Simulation summary

DFT-r2SCAN predicts that SrMgNi2 (Pmma) has a cell volume per atom of 20 Å³/atom.
Experimentally, La2ZrS5 (Pnma) has a volume of 21.71 Å³/atom (100 K, diffraction). DFT-r2SCAN gives La2ZrS5 (Pnma) a cell volume per atom of 22 Å³/atom.
r2SCAN+rVV10 gives ZnAlAsS (Pmn21) a cell volume per atom of 21 Å³/atom.
DFT-r2SCAN predicts that Al2Sn2O7 (C2/c) has a cell volume per atom of 13 Å³/atom.
DFT-r2SCAN predicts that K2P3 (Fddd) has a cell volume per atom of 29 Å³/atom.
Experiment gives NdTa3O9 (P21/m) a volume of 12.79 Å³/atom (diffraction). DFT-HSE06 predicts that NdTa3O9 (P2_1/m) has a cell volume per atom of 13 Å³/atom.
DFT-r2SCAN gives V7Ge (Pm-3) a cell volume per atom of 13 Å³/atom.
DFT-r2SCAN gives Sc11Ru4 (Fm-3m) a cell volume per atom of 20 Å³/atom.
DFT-r2SCAN gives PtAu (R-3m) a cell volume per atom of 16 Å³/atom.
optB86b-vdW gives Nb3S2 (I4/mmm) a cell volume per atom of 17 Å³/atom.
r2SCAN+rVV10 predicts that Zn4SeS3 (I-42m) has a cell volume per atom of 20 Å³/atom.
DFT-r2SCAN predicts that ordered Ga0.5Al0.5As0.5P0.5 (R3m) has a cell volume per atom of 22 Å³/atom.
DFT-r2SCAN gives Nb5C2 (C2/c) a cell volume per atom of 15 Å³/atom.
DFT-r2SCAN gives La3Cu4Ge4 (Immm) (no spin) a cell volume per atom of 20 Å³/atom.
DFT-r2SCAN gives Ag8Cd15Al8TaO32 (I-4) a cell volume per atom of 14 Å³/atom.
DFT-r2SCAN gives CoAl24B7N32 (P1) a cell volume per atom of 10 Å³/atom.